We ran MS2 on ordered Sn0.5Ge0.5Te (R-3m) (under biaxial strain of +1.2% in the (0001) plane) and found that its computed VBM–CBM gap is 0.00 eV.
When Hf2ZrSe3Te3 (P3m1) is calculated with PBE+D3(BJ) (remark: without LO-TO splitting), the highest optical phonon frequency at Γ is 245 cm^-1.
We ran r²SCAN on GaAl5P6 (Pmm2) (on the lattice of GaAl5As6) (remark: without LO-TO splitting) and found that its highest optical phonon frequency at Γ is 413 cm^-1.
When Pb2HfTiO6 (P4/mmm) is calculated with vdW-DF2, the computed VBM–CBM gap is 1.73 eV.
We ran PBE+D3(BJ) on ordered HfS0.5SeTe0.5 (P3m1) (ordering with P3m1 symmetry, 30% of pairs unlike) and found that its E_form is -1.29 eV atom⁻¹.
We ran GGA-PBEsol on SrO (P63/mmc) (initial space group P63/mmc) and found that its E_form is -2.75 eV atom⁻¹. When SrO (Fm-3m) is measured, the formation enthalpy is -592 kJ/mol (298 K, Kubaschewski thermochemical tables).
When elpasolite Cs2NaBiF6 (Fm-3m) is calculated with r²SCAN, the reciprocal of the direction-averaged inverse hole effective mass is 5.712 m_e.
We ran r²SCAN+D3(BJ)-ATM+SOC on cubic WC (under biaxial strain of -1.5% in the (110) plane) and found that its min. optical phonon freq. at Γ (imag. as negative) is 387.6 cm^-1.
When YGa3 (Pm-3m) is calculated with MACE-MPA-0 (machine-learned potential), the E_form is -0.55 eV atom⁻¹.
When SnSi5 (P3m1) is calculated with PBEsol+SOC, the computed VBM–CBM gap is 0.00 eV.
When PbSnF4 (R-3m) is calculated with GGA-PBEsol, the E_form is -2.24 eV atom⁻¹.
We ran r²SCAN on a sheet of PbPTe3 and found that its average two-dimensional elastic modulus E_2D is 14.60 N/m.
We ran GGA-PBE on ordered PbS0.5Se0.5 (R-3m) (under biaxial strain of +3% in the (0001) plane) (remark: without LO-TO splitting) and found that its highest optical phonon frequency at Γ is 174 cm^-1.
When Ta5VC2N4 (Cm) is calculated with GGA-PBE, the E_form is -0.88 eV atom⁻¹.
When Sr2AlTaO6 (P4/mmm) is calculated with GGA-PBE (remark: doubtful), the reciprocal of the direction-averaged inverse hole effective mass is 1.388 m_e.
When ordered CdS0.4Se0.6 (I-4m2) is calculated with optB86b-vdW, the mean atomic volume is 27.6 Å³ per atom.